How well do first-principles methods describe hexagonal CrSi2?

C44
- calculated, r²SCAN: 170.6 GPa
- calculated, PET-OMAD-S (machine-learned potential): 128.9 GPa
- calculated, PW91: 143.8 GPa
- calculated, r2SCAN+rVV10: 171.9 GPa
- calculated, MACE-MPA-0 (machine-learned potential): 144.7 GPa
- calculated, PET-OMat-S (machine-learned potential): 134.7 GPa
- calculated, PBEsol: 160.2 GPa
- calculated, PBE: 152.1 GPa
- expt.: 149.1 GPa (single crystal)

Lattice constant c
- calculated, PBE: 6.361 Å
- calculated, r²SCAN: 6.315 Å
- calculated, PBEsol: 6.316 Å
- expt.: 6.371 Å (hexagonal)
- expt.: 6.347 Å (single crystal, XRD)
- expt.: 6.363 Å (hexagonal)
- expt.: 6.365 Å (hexagonal C40, X-ray diffraction)

Grüneisen parameter at 300 K
- calculated, PBEsol: 1.646
- calculated, PET-OMAD-S (machine-learned potential): 1.62
- expt.: 2 (295 K, approximate)